First-principles data

wurtzite-stannite MgCu₂SiS₄, under biaxial strain of -1.2% in the (010) plane | DFT (LDA) | V/N 17.7 A^3/atom; vs lab value: unstrained MgCu2SiS4 (Pmn21): volume 18.83 Å³/atom (293 K, diffraction)
tetragonal Ba₂Zn₂BiSbF₂ [P4mm] | DFT-PBEsol | V/N 23.7 A^3/atom
trigonal Ga₂AlP₂As [P3m1], under biaxial strain of +2.4% in the (0001) plane | DFT-PBEsol | V/N 21.8 A^3/atom
orthorhombic NbRuIrCo [Pmmm], under biaxial strain of +0.8% in the (001) plane | DFT-PBEsol | V/N 13.7 A^3/atom
cubic titanium aluminide [Fd3̄m] | SevenNet-0 (machine-learned potential) | V/N 17.1 A^3/atom
Mo2AlRh [Cmmm] | PET-OMat-S (machine-learned potential) | V/N 15.0 A^3/atom
rhombohedral Rb₂InBiI₆ [R3̄] | PET-MAD-S 1.6+D3(BJ) (machine-learned potential) | V/N 46.2 A^3/atom
monoclinic GaSc₂AlN₄ [Cm] | DFT-HSE06 | V/N 10.1 A^3/atom
AlGa3P3As [R3m] | r2SCAN+SOC | V/N 20.9 A^3/atom
tetragonal TaAg₂Cu₃ [P4mm], under 16 GPa | DFT-r2SCAN | V/N 13.2 A^3/atom
triclinic MnHfF₆ [P1̄] | DFT-PBEsol | V/N 17.2 A^3/atom
monoclinic Rb₄HClBr₂ [P2/m], uniaxial strain ε = -2% along [001] | r2SCAN+D4 | V/N 36.4 A^3/atom